DFT results

We ran r²SCAN on the orthorhombic Nb2LiO5(130) surface [No. 63] and found that its workfunction is 3.1 eV.
When zinc silicate-II is calculated with the study of doping limits (r2SCAN, against HSE06's band edges), the n-type doping limit below the conduction band minimum is -0.53 eV and the p-type Fermi level limit above E_v is 1.03 eV.
We ran r²SCAN on rhombohedral Ba2SnAs2O8 [No. 166] and found that its modulus of rigidity is 36 GPa and its E is 93 GPa.
We ran RPBE on the tetragonal Sn4Se4Br(110) surface [No. 87] and found that its surface energy is 0.0 J/m^2.
We ran a hybrid's calculation of manganese's light (HSE06 ΔSCF on r2SCAN+U's structure, scaled to measurement) on orthorhombic MgTlBr3 [No. 63] and found that its photon energy of Mn(II) emission is 2.134 eV.
We ran r²SCAN on LiY3Ga2 [P-3m1] and found that its magnetic moment per atom is 0.0 μ_B/atom.
We ran HSE on sillenite TiBi12O20 and found that its calculated smallest direct band-gap energy E_g,dir is 3.90 eV and its calculated fundamental gap including spin–orbit effects is 3.17 eV. Experiment gives it a band gap of 3.1 eV (optical absorption edge).
When orthorhombic Fe2Sm3Ge7 [No. 65] is calculated with r²SCAN (remark: 4f moments left out), the max. atomic moment is 1.73 Bohr magnetons, the magnetisation μ_0M is 0.00 T, the abs((N_↑ − N_↓)/(N_↑ + N_↓)) at E_F is 0.00 % and the energy of the lowest non-ferromagnetic order relative to the ferromagnetic state is -23 meV per magnetic atom.
We ran r²SCAN on the (110) surface of NiAuIn [Imma] (no spin) and found that its surface energy is 1.1 J/m^2.
When the tetragonal Al2HgTe4(102) surface [No. 82] is calculated with r2SCAN+rVV10, the surface energy is 0.5 J/m^2.
We ran r²SCAN on Nd3IO7 [C2221] and found that its ion-clamped dielectric constant (r²SCAN) is 4.97.
We ran HSE06+D3 on AgHg2AlTe4 [Pmn21] and found that its E_form is -0.3 eV per atom.
We ran r2SCAN+rVV10 on γ-Ni3Mo and found that its ρ_calc is 9.87 g/cc, its energy above the convex hull of competing phases is -16 meV atom⁻¹, its cohesive energy of the solid is 5.24 eV per atom and its total DOS at the Fermi energy is 0.75 per eV per atom.
When GdMg3Ni8 [R3m] is calculated with r²SCAN, the magnetic moment per atom is 0.4 μ_B/atom.
When tetragonal Nb2CeSr2N6 [No. 139] is calculated with r²SCAN, the ρ_calc is 5.92 g/cc, the energy above the convex hull of competing phases is -80 meV atom⁻¹ and the cohesive energy of the solid is 5.92 eV per atom.
When cubic HfCa6S8 [No. 225] is calculated with r²SCAN, the E_form is -2.3 eV per atom.
When tetragonal Ga5Zn3Ba2 [No. 115] is calculated with r2SCAN+rVV10, the modulus of rigidity is 38 GPa and the E is 93 GPa.
We ran r²SCAN on antiperovskite Mg3AsN [Pm-3m] and found that its static dielectric constant is 30.
When LaI2F [P63/mmc] is calculated with r2SCAN+rVV10, the ρ_calc is 5.49 g/cc, the energy above the convex hull of competing phases is -12 meV atom⁻¹ and the cohesive energy of the solid is 4.73 eV per atom.
When orthorhombic MgLaCsTe3 [No. 63] is calculated with r2SCAN+rVV10, the V/N is 40 Å3/atom.
When tetragonal WZn8Mg23Te32 [No. 111] is calculated with r2SCAN+rVV10, the ρ_calc is 4.34 g/cc, the energy above the convex hull of competing phases is 75 meV atom⁻¹, the cohesive energy of the solid is 3.05 eV per atom and the total DOS at the Fermi energy is 0.00 per eV per atom.
When Cr2Mn3Ga [P4/mmm] is calculated with r²SCAN, the E_form is -0.1 eV per atom.
When tetragonal ZnCeGe2 [No. 139] is calculated with r²SCAN, the ρ_calc is 7.07 g/cc, the energy above the convex hull of competing phases is 34 meV atom⁻¹, the cohesive energy of the solid is 3.84 eV per atom and the total DOS at the Fermi energy is 0.55 per eV per atom.
When Te at infinite dilution in B20 nickel monosilicide [No. 198] is calculated with r²SCAN, the Te solution enthalpy is 3.49 eV, the tellurium solution energy E_sol at saturation is 3.59 eV and the volume change per Te solute atom is 15.0 Å^3.